C6H4BClFIO2 (P-1): calculated and measured properties

Volume
- calculated, r²SCAN+rVV10: 12.43 Å³/atom
- measured: 13.16 Å³/atom (123 K, diffraction)